Simulation summary

## Sc2Zr3O9 (scandium zirconium oxide) (C2/m)
r²SCAN+rVV10 results
volume: 13.5 Å³/atom

## Ga3SiCN3 (Pm)
r²SCANh results
volume: 10.9 Å³/atom

## Sr-Pd-Tl compound SrPd2Tl2 (Pnma)
DFT-r2SCAN results
volume: 24.5 Å³/atom

## monoclinic Nb6C5 (C2/m)
DFT-PBEsol results
volume: 11.9 Å³/atom
expt.: volume = 12.00 Å³/atom (diffraction)

## Pb3Tb14Se24 (C2)
r²SCAN+rVV10 results
volume: 24.5 Å³/atom

## Rb2ZnGeSe4 (I-42m)
DFT-r2SCAN results
volume: 28.5 Å³/atom

## TlTeS (P21/c)
r²SCAN+rVV10 results
volume: 30.6 Å³/atom

## NaFe(TeO3)2 (Pbca)
r²SCAN+U results
volume: 13.9 Å³/atom
expt.: volume = 13.78 Å³/atom (293 K, diffraction)

## Th-Ni-In compound ThNi2In (Fm-3m)
DFT-r2SCAN results
volume: 18.5 Å³/atom

## Pt5S4 (P21/c)
r²SCAN+rVV10 results
volume: 16.7 Å³/atom

## NbPtGe (niobium platinum germanide) (Pnma)
DFT-r2SCAN results
volume: 16.0 Å³/atom

## La8P4S3 (C2/m)
r²SCAN+rVV10 results
volume: 28.1 Å³/atom

## TaNi3 (Pmmn)
DFT-r2SCAN results
volume: 12.1 Å³/atom
expt.: volume = 12.22 Å³/atom (diffraction)

## RbHf2Sb3O12 (R-3c)
DFT-r2SCAN results
volume: 18.4 Å³/atom

## Nd-Pt-Al compound NdPtAl3 (I4mm)
DFT-r2SCAN results
volume: 19.8 Å³/atom

## KNaS3 (potassium sodium sulfide) (Cmc21)
r²SCAN+rVV10 results
volume: 24.7 Å³/atom

## Ag3BiSe4 (silver bismuth selenide) (I-42m)
r²SCAN+rVV10 results
volume: 27.8 Å³/atom

## La15Ni20P20O10N (I4/m), treated as non-magnetic
DFT-r2SCAN results
volume: 16.1 Å³/atom

## CdAl4Sb4S (R3m)
HSE06+D3 results
volume: 27.4 Å³/atom

## ZrCoBi (F-43m)
DFT-r2SCAN results
volume: 19.7 Å³/atom

## Li3FeN2 (lithium iron nitride) (Ibam)
DFT-r2SCAN results
volume: 9.2 Å³/atom

## AgMgF3 (silver magnesium fluoride) (Pnma)
DFT-r2SCAN results
volume: 11.9 Å³/atom

## CsErW2O8 (cesium erbium tungsten oxide) (C2/c)
DFT-r2SCAN results
volume: 13.6 Å³/atom

## Ti4N3S (P63/mmc), treated as non-magnetic
DFT-r2SCAN results
volume: 10.7 Å³/atom